First-principles data

At the r²SCAN level, a 2D slab of Si₃C₅ (biaxially strained in plane by +1.6%) shows a calculated E_gap of 1.05 eV.
At the GGA-PBE level, Pb₂ZrSnO₆ (Pmm2) shows a calculated E_gap of 1.90 eV.
At the PBE+D4 level, GaAlO3 (Cm) (+0.75% biaxial strain in the (001) plane) shows a calculated E_gap of 3.07 eV. Measurements on GaAlO3 (alloy, R-3c) find a band gap of 6.45 eV (film, XPS energy-loss onset).
At the HSE level, cubic SrTiO₃ shows a calculated E_gap of 3.29 eV. In experiments on SrTiO3 (Pm-3m), the band gap is 3.3 eV (perovskite).
According to GGA-PBE, CrMoC₂ (P4/mmm) has a calculated E_gap of 0.00 eV.
According to HSE, half-Heusler YNiBi (-3% equibiaxial strain in (001)) has a calculated E_gap of 0.23 eV.
At the GGA-PBEsol level, ordered Hg₀.₅Mg₀.₅Se (P3m1) (P3m1 ordered phase, 25% dissimilar pairs) shows a calculated E_gap of 0.00 eV.
According to GGA-PBEsol, ScZnAlC₂ (P-4m2) (at p = 1.5 GPa) has a calculated E_gap of 0.50 eV.
At the GW (G0W0@PBE) level, wurtzite BP (P6₃mc) (-0.5% equibiaxial strain in (0001)) shows a calculated E_gap of 1.61 eV. Experimentally, unstrained BP (F-43m) has a band gap of 2.1 eV.
According to GGA-PBE, Hf₃Si₃N₈ (Imm2) has a calculated E_gap of 1.28 eV.
At the HSE06@PBE level, YOI (P4/nmm) (constrained to the BiOI lattice) shows a calculated E_gap of 4.48 eV.
According to GGA-PBEsol, NbCrSe₂ (P-6m2) (-2% equibiaxial strain in (10-10)) (remark: not the ground state) has a calculated E_gap of 0.00 eV.
At the GGA-PBEsol level, ordered MnSe₀.₅Te₀.₅ (P2/m) (uniaxial strain ε = +1.5% along [001]) (remark: doubtful: the gap is so narrow that the bands may be crossed or inverted) shows a calculated E_gap of 0.13 eV. In the lab, MnSe0.5Te0.5 (alloy, P63mc) shows a band gap of 2.7 eV (film, UV-visible optical transmission).
At the WC level, NbP (I41md) (+1% biaxial strain in the (001) plane) shows a calculated E_gap of 0.00 eV. In the lab, unstrained NbP (non-centrosymmetric tetragonal, I41md) shows a band gap of 0 eV (metallic, no gap).
At the r²SCAN+D3(BJ) level, ordered In₀.₅Al₀.₂₅Ga₀.₂₅As₀.₂₅Sb₀.₇₅ (Amm2) (sheared by +5.4% between the [001] and [010] axes) (remark: doubtful: so small a gap may close between the k-points) shows a calculated E_gap of 0.03 eV.
At the GGA-PBE level, RbLaSn₂O₆ (P4/mmm) (constrained to the RbLaTi₂O₆ lattice) shows a calculated E_gap of 2.49 eV.
At the GGA-PBEsol level, Ge₃Sn₂C₃ (P3m1) (at p = 6 GPa) shows a calculated E_gap of 0.00 eV.
At the HSE06@PBE level, Cd₃SeTe₂ (P3m1) (uniaxial strain ε = -1.2% along [0001]) shows a calculated E_gap of 1.11 eV.
According to LDA+SOC, YHfZr3AlN2 (P3m1) has a calculated E_gap of 0.00 eV.
According to GGA-PBE, La2FeAlO6 (R-3) (+0.8% biaxial strain in the (0001) plane) has a calculated E_gap of 0.46 eV.
At the LAK level, LiSrNb₂O₆ (Cmmm) shows a calculated E_gap of 0.00 eV.
According to rev-vdW-DF2, Cu₃GeO₄ (Cm) has a calculated E_gap of 0.00 eV.
At the HSE06@PBE level, zabuyelite (Li₂CO₃) (-2.25% equibiaxial strain in (100)) shows a calculated E_gap of 7.21 eV. Experiment gives unstrained Li2CO3 (C2/c) an optical gap of 7.5 eV (roughly, between 7.1 and 7.6 eV by the onset's assumed shape, at 295 K, by reflection electron energy loss spectroscopy).
According to r²SCANh, HfTiO4 (P21/c) (-1% uniaxial strain along [100]) has a calculated E_gap of 3.47 eV. Experiment gives HfTiO4 (orthorhombic, Pbcn) an optical gap of 3.42 eV (film, annealed, indirect allowed transition, XPS Hf:Ti 0.38:0.62, optical absorption).